DFT results

1. Sb10Te3 (space group R-3m): r2SCAN+D3(BJ) V/N 31.2 Å3/atom; vs experiment: volume 30.84 Å³/atom (293 K, diffraction)
2. PdSe<sub>2</sub>Br<sub>6</sub> (space group P-1, #2): DFT (LDA) CBM effective mass 1.27 m_e